Relaxed structures from a DFT study of Si on Ce's site in CeO2 (Fm-3m)

They can include metastable forms and reference structures, such as a clean host or a free molecule. Learned potentials proposed many of the starting structures, and made any amorphous part.

A periodic cell (Ce19O40Si), relaxed in r2SCAN with forces of up to 0.27 eV/Å left:
60
Lattice="-2.7188 5.4377 8.1565 8.1565 5.4377 2.7188 -8.1565 5.4377 -2.7188" pbc="T T T"
O -7.164 6.398 -1.745
O -4.203 6.82 -1.339
Ce -2.745 8.149 -0.054
Si 0.001 0.001 0.001
Ce -2.696 2.707 0.049
Ce -5.444 5.379 -0.013
Ce 0.001 5.439 0.002
O -0.972 9.916 0.992
O -6.784 6.835 1.23
O -4.083 4.045 1.321
O -1.353 6.99 1.319
O 1.319 3.886 1.354
O 3.982 4.113 1.382
O -1.354 4.242 1.389
O 1.39 6.635 1.356
O -4.091 6.771 1.412
O -3.947 9.48 1.373
O 1.631 9.226 1.607
Ce -0.055 2.729 2.747
Ce 2.722 5.404 2.734
Ce -2.732 5.473 2.72
Ce -5.437 8.159 2.719
Ce 0.048 8.169 2.696
Ce -2.705 10.937 2.712
O -1.381 6.764 3.982
O -1.379 9.495 3.952
O 1.411 4.106 4.092
O 3.996 6.747 4.062
O 1.321 6.832 4.084
O -6.926 9.48 4.065
O -4.128 9.544 4.067
O -4.037 12.27 4.074
O -1.338 4.057 4.205
O -4.091 6.835 4.209
O 1.343 9.569 4.162
O -1.336 12.202 4.176
O 6.552 7.089 4.349
O -9.9 9.915 4.449
Ce -0.011 5.497 5.445
Ce -2.663 8.166 5.411
Ce 2.72 8.157 5.439
Ce -5.439 10.842 5.424
Ce 0.015 10.91 5.437
Ce -2.765 13.608 5.462
O -1.112 7.087 6.527
O 4.096 9.569 6.715
O 1.374 12.208 6.746
O 1.442 6.746 6.815
O -4.036 9.325 6.803
O 1.365 9.483 6.838
O -6.699 9.551 6.775
O -1.363 9.678 6.77
O -4.105 12.073 6.802
O -1.364 12.427 6.839
O -3.707 6.399 7.183
Ce -0.022 8.144 8.11
Ce 2.727 10.816 8.17
Ce 0.028 13.586 8.211
O 3.808 9.226 9.27
O 1.487 12.257 9.497

A periodic cell (Ce19O40Si, charge +4), relaxed in r2SCAN with forces of up to 0.26 eV/Å left:
60
Lattice="-2.7188 5.4377 8.1565 8.1565 5.4377 2.7188 -8.1565 5.4377 -2.7188" pbc="T T T"
O -4.273 6.742 -1.367
O -4.134 4.055 -1.348
O -1.392 9.643 -0.337
Ce -2.719 2.719 0.011
Ce -5.552 5.318 -0.045
Ce -2.974 7.885 0.013
O -0.741 10.272 0.603
O 1.123 1.173 0.881
O -6.864 6.774 1.181
O 1.41 3.981 1.3
O 1.389 6.674 1.334
O -1.412 6.888 1.342
O -4.064 4.011 1.408
O -1.343 4.099 1.35
O -4.191 6.669 1.399
O 1.317 9.328 1.441
O -3.972 9.43 1.353
Ce -0.015 2.695 2.632
Ce 2.756 5.388 2.684
Ce 0.052 8.037 2.75
Ce -5.494 8.157 2.7
Ce -2.824 10.938 2.747
Ce -2.727 5.41 2.751
O -1.413 9.491 3.835
O 1.409 4.058 4.027
O -1.38 6.747 4.027
O 4.019 6.761 4.043
O -1.333 4.02 4.091
O 1.362 6.764 4.054
O 6.657 6.786 4.142
O -4.123 6.857 4.104
O -6.927 9.499 4.059
O 1.333 9.481 4.097
O -4.179 9.57 4.063
O -1.405 12.24 4.094
O -4.068 12.274 4.063
O -9.804 10.005 4.198
Ce -2.729 8.239 5.336
Ce 0.028 5.441 5.368
Ce 2.712 8.153 5.442
Ce -5.498 10.868 5.415
Ce -0.029 10.893 5.366
Ce -2.695 13.588 5.405
O -1.232 6.997 6.623
O -1.403 9.661 6.686
O 1.325 12.23 6.727
O 1.4 6.805 6.783
O -4.126 9.49 6.771
O 1.352 9.565 6.768
O -4.165 12.316 6.758
O -1.398 12.411 6.789
O -3.655 6.62 6.911
O 4.082 9.556 6.994
Si -2.236 5.997 7.609
Ce 0.034 8.229 8.076
Ce -2.741 10.897 8.122
Ce 2.676 10.951 8.097
Ce -0.039 13.607 8.18
O 1.504 9.49 9.471
O 1.461 12.25 9.465

A periodic cell (Ce19O40Si, charge +2), relaxed in r2SCAN with forces of up to 0.30 eV/Å left:
60
Lattice="-2.7188 5.4377 8.1565 8.1565 5.4377 2.7188 -8.1565 5.4377 -2.7188" pbc="T T T"
O -7.136 6.706 -1.633
O -4.145 6.869 -1.325
Ce -2.71 2.807 0.036
Ce -5.422 5.422 0.011
Ce 0.022 5.457 0.014
Ce -2.658 8.214 -0.027
Si -0.315 0.513 0.344
O -0.971 9.988 0.994
O -4.088 4.111 1.336
O -6.794 6.842 1.271
O 1.373 4.038 1.389
O 4.038 4.136 1.408
O -1.352 4.208 1.382
O 1.41 6.725 1.35
O -4.054 6.814 1.411
O -1.324 6.994 1.438
O -3.928 9.537 1.383
O 1.623 9.333 1.579
Ce -2.706 5.509 2.75
Ce 2.76 5.475 2.747
Ce -5.412 8.16 2.718
Ce 0.102 8.219 2.713
Ce -2.714 10.943 2.723
Ce -0.007 2.782 2.755
O -1.382 9.549 3.953
O -1.327 4.111 4.115
O 1.427 4.112 4.102
O 1.384 6.825 4.073
O 4.088 6.834 4.102
O 6.774 6.922 4.133
O -6.811 9.519 4.08
O -4.091 9.556 4.083
O -4.163 12.267 4.098
O -1.386 12.266 4.097
O -4.07 6.851 4.18
O -9.599 9.425 4.194
O 1.338 9.574 4.178
O -1.337 6.839 4.295
Ce 0.052 5.394 5.41
Ce 2.698 8.199 5.443
Ce -2.763 8.251 5.376
Ce 0.006 10.91 5.446
Ce -2.791 13.576 5.417
Ce -5.467 10.889 5.451
O 4.113 9.571 6.709
O 1.159 6.823 6.805
O -1.333 9.347 6.773
O -4.051 9.49 6.779
O -6.703 9.582 6.787
O -1.347 12.207 6.8
O 1.384 12.23 6.761
O 1.387 9.533 6.876
O -4.09 12.168 6.853
O -1.714 5.373 7.205
O -3.754 6.714 7.164
Ce 0.052 8.233 8.242
Ce 2.755 10.847 8.169
Ce 0.071 13.563 8.23
O 3.906 9.339 9.29
O 1.494 12.285 9.524

A periodic cell (Ce38O78Si, charge +2), relaxed in r2SCAN with forces of up to 0.11 eV/Å left:
117
Lattice="-8.1565 5.4377 8.1565 -8.1565 -8.1565 5.4377 8.1565 5.4377 8.1565" pbc="T T T"
O -0.98 -0.916 0.978
Ce -2.733 0.039 2.732
O -1.365 -1.342 3.96
O 1.354 1.377 3.978
O -4.07 -4.055 4.092
O -4.085 -1.344 4.077
O -4.084 1.363 4.087
O -1.368 1.388 4.111
Ce -2.698 -2.705 5.415
Ce -5.441 -0.006 5.447
Ce -0.002 0.019 5.444
Ce 2.714 2.715 5.429
Ce -5.394 -5.391 5.504
Ce -2.72 2.716 5.456
O -7.168 -6.875 6.511
O -6.77 -4.097 6.825
O -4.074 -4.079 6.789
O -6.802 -1.356 6.794
O -4.072 -1.362 6.795
O -1.353 -1.355 6.784
O -4.058 1.344 6.82
O -6.776 1.397 6.778
O -1.349 1.362 6.807
O 1.368 1.36 6.76
O -4.106 4.078 6.793
O -1.384 4.09 6.801
O 1.329 4.092 6.803
O 4.01 4.107 6.807
O -6.893 4.002 6.891
Ce -8.146 0.015 8.148
Ce 0.011 2.741 8.139
Ce -8.18 -5.388 8.193
Ce -5.436 -2.701 8.174
Ce -2.729 -0.009 8.151
Ce -5.399 2.682 8.227
O -6.801 -4.067 9.537
O -4.07 -4.093 9.521
O -9.517 -4.035 9.52
O -6.797 -1.377 9.519
O -4.085 -1.372 9.511
O -9.518 -1.275 9.516
O -6.794 1.293 9.509
O -4.067 1.352 9.546
O -1.354 1.357 9.511
O 1.343 1.373 9.506
O -9.516 1.533 9.505
O -3.965 4.094 9.509
O -1.298 4.081 9.508
O 1.442 4.082 9.519
O 4.222 4.072 9.527
O -1.371 -1.349 9.595
O -6.544 3.896 9.73
Ce -0.064 0.047 10.824
Ce -8.084 2.749 10.848
Ce -2.724 -2.776 10.871
Ce -8.159 -2.696 10.882
Ce -10.878 0.043 10.863
Ce -5.43 -0.01 10.889
Ce -2.707 2.731 10.885
Ce 2.753 2.713 10.861
Ce -5.436 5.387 10.893
Ce 0.003 5.411 10.857
O -12.419 -1.332 12.229
O -9.581 -1.346 12.227
O -6.784 -1.347 12.236
O -3.981 -1.345 12.231
O 1.361 1.115 12.239
O -1.377 1.329 12.209
O -9.507 1.367 12.212
O -6.791 1.383 12.229
O 1.359 3.967 12.231
O -4.092 4.067 12.23
O -1.357 4.059 12.242
O 1.346 6.738 12.211
O -4.085 6.778 12.239
O -1.377 6.783 12.216
O -4.088 1.369 12.261
O -6.813 4.108 12.348
O -1.075 -1.447 12.599
Ce -0.066 8.107 13.548
Ce -10.887 -2.719 13.589
Ce -5.431 -2.712 13.594
Ce -8.173 0.018 13.585
Ce -2.757 0.046 13.619
Ce -5.447 2.719 13.621
Ce -0.005 2.709 13.605
Ce -2.732 5.429 13.599
Si -0.344 -2.215 13.937
O -1.547 9.336 14.694
O -9.566 -1.363 14.941
O -6.829 -1.362 14.943
O -9.515 1.367 14.91
O -1.356 1.39 14.949
O -1.351 4.056 14.946
O -1.344 6.73 14.947
O -12.342 -1.344 14.963
O -4.116 -1.349 14.962
O -1.427 -1.271 15.018
O -6.812 1.36 14.966
O -4.085 1.37 14.971
O -4.083 4.096 14.958
O -4.066 6.82 14.957
O -6.8 4.082 15.069
Ce -2.676 8.196 16.231
Ce -10.884 -0.007 16.3
Ce -5.458 -0.016 16.311
Ce -8.158 2.707 16.323
Ce -2.714 2.752 16.313
Ce -5.426 5.452 16.332
O -9.507 1.365 17.56
O -6.79 1.339 17.694
O -4.078 1.354 17.677
O -4.071 4.063 17.671
O -4.085 6.79 17.675
O -6.791 4.092 17.885
Ce -5.393 2.645 18.992
O -7.166 2.663 20.783

A periodic cell (Ce19O40Si, charge +4), relaxed in r2SCAN with forces of up to 0.33 eV/Å left:
60
Lattice="-2.7188 5.4377 8.1565 8.1565 5.4377 2.7188 -8.1565 5.4377 -2.7188" pbc="T T T"
O -7.116 6.572 -1.657
O -4.166 6.866 -1.326
Ce -5.447 5.422 -0.003
Ce 0.028 5.446 0.015
Ce -2.66 8.183 -0.028
Ce -2.746 2.858 0.059
O -1.028 9.95 1.067
O -4.095 4.121 1.335
O 1.444 6.674 1.339
O -6.818 6.864 1.266
O 1.372 3.978 1.383
O 4.077 4.131 1.38
O -1.355 4.222 1.419
O -4.061 6.805 1.416
O -1.311 6.986 1.42
O -3.939 9.522 1.374
O 1.622 9.299 1.516
Ce 2.799 5.456 2.73
Ce -5.416 8.15 2.714
Ce 0.1 8.23 2.68
Ce -2.753 10.927 2.728
Ce -0.02 2.835 2.808
Ce -2.691 5.522 2.76
Si 7.728 5.942 3.197
O 1.413 6.845 4.04
O -1.401 9.552 3.96
O 1.448 4.135 4.084
O 4.092 6.844 4.095
O -6.861 9.495 4.076
O -4.117 9.557 4.086
O 1.33 9.588 4.143
O -4.176 12.252 4.094
O -1.413 12.263 4.088
O -1.304 4.103 4.179
O -4.05 6.851 4.184
O 6.763 6.959 4.15
O -9.597 9.72 4.197
O -1.316 6.85 4.281
Ce 0.146 5.455 5.333
Ce 2.702 8.21 5.433
Ce -2.742 8.28 5.358
Ce -0.005 10.92 5.431
Ce -2.818 13.517 5.4
Ce -5.492 10.88 5.458
O 4.126 9.556 6.704
O 1.168 6.824 6.797
O -4.054 9.43 6.802
O -1.324 9.412 6.766
O -6.715 9.578 6.803
O -4.101 12.117 6.84
O 1.392 12.205 6.77
O -1.347 12.304 6.801
O 1.397 9.532 6.851
O -3.702 6.569 7.153
O -1.801 5.487 7.283
Ce 0.077 8.261 8.221
Ce 2.788 10.819 8.156
Ce 0.103 13.502 8.248
O 3.962 9.297 9.297
O 1.536 12.284 9.526

A periodic cell (Ce38O78Si, charge +4), relaxed in r2SCAN:
117
Lattice="-8.1565 5.4377 8.1565 -8.1565 -8.1565 5.4377 8.1565 5.4377 8.1565" pbc="T T T"
O -1.027 -0.94 1.052
Ce -2.764 0.025 2.775
O -1.37 -1.339 3.984
O 1.345 1.388 3.956
O -4.058 -4.056 4.089
O -4.09 -1.341 4.085
O -4.101 1.362 4.112
O -1.376 1.397 4.116
Ce -2.688 -2.706 5.423
Ce -0.003 0.014 5.442
Ce 2.72 2.708 5.42
Ce -5.362 -5.361 5.487
Ce -5.443 -0.015 5.455
Ce -2.722 2.706 5.467
O -7.164 -7.002 6.498
O 1.372 1.357 6.744
O -6.774 -4.125 6.826
O -4.068 -4.079 6.786
O -4.068 -1.369 6.801
O -1.347 -1.366 6.802
O -6.794 -1.342 6.797
O -4.056 1.326 6.845
O -1.349 1.354 6.804
O -6.778 1.481 6.789
O -4.163 4.061 6.779
O -1.405 4.087 6.8
O 1.334 4.09 6.803
O 4.036 4.097 6.803
O -6.903 4.291 6.906
Ce 0.014 2.736 8.127
Ce -8.179 -5.339 8.248
Ce -5.426 -2.7 8.18
Ce -8.142 0.015 8.154
Ce -2.713 -0.033 8.155
Ce -2.731 5.434 8.151
Ce 2.73 5.435 8.163
Ce -5.364 2.627 8.262
O -6.796 -4.059 9.543
O -4.064 -4.104 9.518
O -9.5 -4.031 9.526
O -6.786 -1.381 9.523
O -4.071 -1.391 9.524
O -9.498 -1.27 9.512
O -6.777 1.274 9.524
O -1.346 1.352 9.507
O 1.349 1.366 9.491
O -9.503 1.528 9.501
O -3.964 4.076 9.505
O -1.301 4.07 9.502
O 1.44 4.072 9.515
O 4.212 4.075 9.535
O -1.354 -1.366 9.616
O -4.055 1.33 9.556
O -6.551 3.879 9.673
Ce -0.042 0.07 10.792
Ce 0.007 5.387 10.845
Ce -2.717 -2.801 10.867
Ce -8.154 -2.684 10.892
Ce -5.428 -0.029 10.902
Ce -10.855 0.056 10.858
Ce -8.082 2.743 10.858
Ce -2.702 2.718 10.886
Ce 2.753 2.708 10.857
Ce -5.431 5.371 10.887
O -6.773 -1.353 12.246
O -12.414 -1.338 12.212
O -9.576 -1.346 12.227
O -3.952 -1.345 12.249
O 1.367 1.119 12.231
O -1.381 1.275 12.216
O -9.497 1.372 12.207
O -6.793 1.38 12.246
O -1.355 4.025 12.233
O 1.362 3.957 12.235
O -4.095 4.057 12.219
O 1.328 6.718 12.22
O -4.09 6.763 12.227
O -1.381 6.76 12.207
O -4.094 1.37 12.268
O -6.812 4.109 12.32
O -1.026 -1.59 12.61
Ce -0.093 8.049 13.518
Ce -8.175 0.011 13.593
Ce -2.811 0.089 13.63
Ce -5.462 2.725 13.621
Ce 0 2.701 13.601
Ce -2.736 5.41 13.585
Si -0.458 -2.219 14.077
O -1.483 9.32 14.717
O -12.356 -1.351 14.946
O -9.574 -1.375 14.938
O -6.829 -1.368 14.95
O -9.513 1.359 14.916
O -4.081 4.093 14.943
O -1.341 4.054 14.94
O -1.353 6.712 14.938
O -4.067 6.815 14.949
O -4.121 -1.347 14.98
O -1.443 -1.242 15.038
O -6.811 1.353 14.998
O -4.089 1.369 14.961
O -1.359 1.4 14.955
O -6.801 4.079 15.057
Ce -2.679 8.184 16.237
Ce -10.89 -0.022 16.291
Ce -5.467 -0.03 16.319
Ce -8.157 2.695 16.327
Ce -2.686 2.763 16.289
Ce -5.42 5.463 16.306
O -9.506 1.339 17.568
O -4.043 1.364 17.648
O -4.038 4.079 17.641
O -4.075 6.798 17.664
O -6.774 1.319 17.751
O -6.771 4.084 17.872
Ce -5.296 2.689 18.896
O -7.25 2.778 20.863
